Simulation summary

1. Be3Cu (C2/m): PET-OMAD-S (machine-learned potential) volume 8.6 Å³/atom
2. ordered In₀.₅Ga₀.₅N (#156): PET-OMat-S (machine-learned potential) volume 13.9 Å³/atom
3. BGeRu₄ (#99): DFT-r2SCAN volume 13.1 Å³/atom
4. ferroelectric orthorhombic zirconia: DFT-PBEsol volume 11.2 Å³/atom; vs measured: volume = 11.28 Å³/atom (diffraction)
5. V (Im-3m): DFT-PBEsol volume 12.9 Å³/atom; vs measured: volume = 13.86 Å³/atom (diffraction)
6. hexagonal La2O3 (P-3m1): DFT-PBEsol volume 15.9 Å³/atom; vs measured: La2O3 (Ia-3): volume = 18.62 Å³/atom (diffraction)
7. SSeZr (#160): DFT (LDA) volume 22.1 Å³/atom
8. Al₃AsP₂ (#44): DFT-PBEsol volume 21.2 Å³/atom